With vdW-DF3-opt2, we obtain for HfTaZr (space group P3m1) a density of electronic states g(E) within roughly 0.2 eV on either side of the Fermi level of 1.325 states/eV per atom and a mean Fermi speed of 2.789 10⁵ m/s.
Calculations on Ba2TiSnS6 (space group P4mm) (-2.4% biaxial strain in the (001) plane) with DFT-LDA (remark: doubtful: it relaxed to a cell whose proportions differ from the given one's by over 8%) yield a density of electronic states g(E) within roughly 0.2 eV on either side of the Fermi level of 0.275 states/eV per atom, a total energy per atom referenced to zero strain of 5.118 meV atom⁻¹ and a half-trace of the in-plane stress tensor (compression negative) of -1.062 GPa.
With HSE, we obtain for W5Co (space group Cmmm) (-2.25% uniaxial strain along [100], other dimensions held) a density of electronic states g(E) within roughly 0.2 eV on either side of the Fermi level of 0.373 states/eV per atom, a spin polarisation in the vicinity of the Fermi level of 15.88 % and a maximum spin magnetic moment on a single atom of 2.056 Bohr magnetons.
With r²SCAN, we obtain for tetragonal Mn₄Pd₅ (space group I4/mmm, tetragonal) (remark: not the ground state) a density of electronic states g(E) within roughly 0.2 eV on either side of the Fermi level of 0.333 states/eV per atom, a spin polarisation in the vicinity of the Fermi level of -20.52 % and a maximum spin magnetic moment on a single atom of 4.226 Bohr magnetons.
With GGA-PBEsol, we obtain for Sn4PbSi3 (space group Amm2) a density of electronic states g(E) within roughly 0.2 eV on either side of the Fermi level of 0.118 states/eV per atom.
Calculations on orthorhombic MnPt₄Zn₃ (space group Pmmm, orthorhombic) with GGA-PBEsol yield a density of electronic states g(E) within roughly 0.2 eV on either side of the Fermi level of 0.280 states/eV per atom, a spin polarisation in the vicinity of the Fermi level of -5.71 % and a maximum spin magnetic moment on a single atom of 3.839 Bohr magnetons.
With mTASK, we obtain for orthorhombic Fe₂PtAu₃Ir₂ (space group Pmmm, orthorhombic) a density of electronic states g(E) within roughly 0.2 eV on either side of the Fermi level of 0.566 states/eV per atom, a spin polarisation in the vicinity of the Fermi level of -42.30 % and a maximum spin magnetic moment on a single atom of 3.702 Bohr magnetons.
Calculations on tetragonal BaMgNi₅P₂ (space group P4/mmm, tetragonal) (uniaxial strain ∥ [110]: +1%) with r²SCAN yield a density of electronic states g(E) within roughly 0.2 eV on either side of the Fermi level of 0.622 states/eV per atom, a total energy per atom referenced to zero strain of 0.015 meV atom⁻¹ and a stress along the uniaxial loading direction (positive for tension) of 0.150 GPa.
Calculations on tetragonal Sr₂RuPt₃Si₄ (space group P-4m2, tetragonal) with r²SCAN yield a density of electronic states g(E) within roughly 0.2 eV on either side of the Fermi level of 0.364 states/eV per atom, an isotropic shear modulus μ (Hill approximation) of 62.76 GPa, an E_VRH of 161.5 GPa, a C11 of 213.8 GPa, a C12 of 98.43 GPa and a C13 of 88.60 GPa.
Calculations on Pt3Pd2Cu (space group P-3m1) with GGA-PBEsol yield a density of electronic states g(E) within roughly 0.2 eV on either side of the Fermi level of 1.520 states/eV per atom, an isotropic shear modulus μ (Hill approximation) of 70.02 GPa, an E_VRH of 191.6 GPa, a C11 of 383.9 GPa, a C12 of 191.0 GPa and a C13 of 172.0 GPa.
Calculations on orthorhombic SrPdS₂O (space group Cmcm, orthorhombic) with rMS-RPBEl yield a density of electronic states g(E) within roughly 0.2 eV on either side of the Fermi level of 0.409 states/eV per atom.
Calculations on orthorhombic Rh₃Co₄Ag (space group Pmm2, orthorhombic) with GGA-PBEsol yield a density of electronic states g(E) within roughly 0.2 eV on either side of the Fermi level of 1.211 states/eV per atom, a spin polarisation in the vicinity of the Fermi level of -27.67 % and a maximum spin magnetic moment on a single atom of 1.798 Bohr magnetons.
With r²SCAN, we obtain for Sr2CoPd3Al4 (space group P-4m2) (on the lattice of Sr2CoPd3Ga4) (remark: doubtful: it relaxed to a cell whose proportions differ from the given one's by over 8%) a density of electronic states g(E) within roughly 0.2 eV on either side of the Fermi level of 0.466 states/eV per atom, a spin polarisation in the vicinity of the Fermi level of 5.55 % and a maximum spin magnetic moment on a single atom of 1.489 Bohr magnetons.
With GGA-PBEsol, we obtain for cubic Ba₂HfNbO₆ (space group Fm-3m, cubic) (ε_biax = +3% in the (111) plane, all other strains zero) a density of electronic states g(E) within roughly 0.2 eV on either side of the Fermi level of 0.243 states/eV per atom, a total energy per atom referenced to zero strain of 29.09 meV atom⁻¹ and a half-trace of the in-plane stress tensor (compression negative) of 10.80 GPa.
With DFT-LDA, we obtain for tetragonal RbMnP (space group P4/nmm, tetragonal) (remark: doubtful: the result may owe much to the strain of another method's geometry) a density of electronic states g(E) within roughly 0.2 eV on either side of the Fermi level of 0.631 states/eV per atom and a maximum spin magnetic moment on a single atom of 2.419 Bohr magnetons. As measured, RbMnP (P4/nmm) has an ordered moment of 3.87 μB (powder, for Mn, 12.5 K, neutron diffraction).
With r²SCAN, we obtain for ψ-Au₃In₂ a density of electronic states g(E) within roughly 0.2 eV on either side of the Fermi level of 0.265 states/eV per atom.
Calculations on tetragonal Mg₂Cu (space group P4/mmm, tetragonal) with vdW-DF2 yield a density of electronic states g(E) within roughly 0.2 eV on either side of the Fermi level of 0.409 states/eV per atom, a mean Fermi speed of 9.122 10⁵ m/s and an energy relative to the P-3m1 phase of -114.7 meV atom⁻¹.
With r²SCAN, we obtain for tetragonal Sr₆AgIn (space group I4/mmm, tetragonal) (uniaxial strain ∥ [110]: +1.5%) a density of electronic states g(E) within roughly 0.2 eV on either side of the Fermi level of 0.947 states/eV per atom, a total energy per atom referenced to zero strain of 0.491 meV atom⁻¹ and a stress along the uniaxial loading direction (positive for tension) of 0.354 GPa.
With rMS-RPBEl, we obtain for monoclinic PrCoC₂ (space group Cc, monoclinic) a density of electronic states g(E) within roughly 0.2 eV on either side of the Fermi level of 0.723 states/eV per atom, a spin polarisation in the vicinity of the Fermi level of 78.33 % and a maximum spin magnetic moment on a single atom of 1.909 Bohr magnetons.
With MGGAC, we obtain for orthorhombic TiCu₆Al (space group Pmm2, orthorhombic) a density of electronic states g(E) within roughly 0.2 eV on either side of the Fermi level of 0.422 states/eV per atom.
Calculations on tetragonal Y₂FeO₄ (space group I4/mmm, tetragonal) (P = 2 GPa) with BEEF-vdW yield a density of electronic states g(E) within roughly 0.2 eV on either side of the Fermi level of 0.312 states/eV per atom, a spin polarisation in the vicinity of the Fermi level of -62.17 % and a maximum spin magnetic moment on a single atom of 2.342 Bohr magnetons.
Calculations on monoclinic LaLuCu₂O₅ (space group Cm, monoclinic) (under uniaxial strain of +3.6% in the [010] direction, other dimensions fixed) with r²SCAN yield a density of electronic states g(E) within roughly 0.2 eV on either side of the Fermi level of 0.281 states/eV per atom, a total energy per atom referenced to zero strain of 12.24 meV atom⁻¹ and a stress along the uniaxial loading direction (positive for tension) of 8.410 GPa.
Calculations on PbS (space group Pm-3m) with GGA-PBEsol yield a density of electronic states g(E) within roughly 0.2 eV on either side of the Fermi level of 0.356 states/eV per atom and a mean Fermi speed of 4.854 10⁵ m/s.
Calculations on trigonal Rh₅Co (space group P-3m1, trigonal) ((0001) in-plane biaxial strain of +1%) with GGA-PBEsol yield a density of electronic states g(E) within roughly 0.2 eV on either side of the Fermi level of 1.313 states/eV per atom, a spin polarisation in the vicinity of the Fermi level of -7.56 %, a maximum spin magnetic moment on a single atom of 1.698 Bohr magnetons, an E_MCA (positive: easy axis, negative: easy plane) of 0.023 meV atom⁻¹, a magnetocrystalline anisotropy energy density (positive for an easy axis) of 0.273 MJ/m³ and a M_orb for the most magnetic atomic species of 0.102 Bohr magnetons.
With DFT-LDA, we obtain for Fe2NiPt (space group P4/mmm) a density of electronic states g(E) within roughly 0.2 eV on either side of the Fermi level of 0.769 states/eV per atom, a mean Fermi speed of 3.906 10⁵ m/s, a spin polarisation in the vicinity of the Fermi level of -9.48 % and a maximum spin magnetic moment on a single atom of 2.594 Bohr magnetons.
With r2SCAN+SOC, we obtain for orthorhombic Zr₂CoNi₃Ge₃ (space group Amm2, orthorhombic) a density of electronic states g(E) within roughly 0.2 eV on either side of the Fermi level of 0.622 states/eV per atom.
With HSE, we obtain for monoclinic Hf₂NiSi₂ (space group C2/m, monoclinic) a density of electronic states g(E) within roughly 0.2 eV on either side of the Fermi level of 0.388 states/eV per atom.
With r²SCAN, we obtain for orthorhombic LaYNi₄Si₄ (space group Cmmm, orthorhombic) a density of electronic states g(E) within roughly 0.2 eV on either side of the Fermi level of 0.655 states/eV per atom.
Calculations on tetragonal Ni₃Co₄Ga (space group P4/mmm, tetragonal) with WC yield a density of electronic states g(E) within roughly 0.2 eV on either side of the Fermi level of 1.209 states/eV per atom, a spin polarisation in the vicinity of the Fermi level of -63.67 % and a maximum spin magnetic moment on a single atom of 1.534 Bohr magnetons.
Calculations on tetragonal CoPt₄Zn (space group P4/mmm, tetragonal) with SCAN+rVV10 yield a density of electronic states g(E) within roughly 0.2 eV on either side of the Fermi level of 0.564 states/eV per atom, a spin polarisation in the vicinity of the Fermi level of -34.26 % and a maximum spin magnetic moment on a single atom of 2.210 Bohr magnetons.
With GGA-PBEsol, we obtain for cubic TiPdNiGa (space group F-43m, cubic) a density of electronic states g(E) within roughly 0.2 eV on either side of the Fermi level of 0.831 states/eV per atom, a mean Fermi speed of 2.805 10⁵ m/s, an isotropic shear modulus μ (Hill approximation) of 30.34 GPa, an E_VRH of 86.18 GPa, a C11 of 188.2 GPa and a C12 of 175.4 GPa.
With HISS+SOC, we obtain for monoclinic Pt₂AgAuGa₄ (space group Pm, monoclinic) ((010) in-plane biaxial strain of +2%) a density of electronic states g(E) within roughly 0.2 eV on either side of the Fermi level of 0.190 states/eV per atom.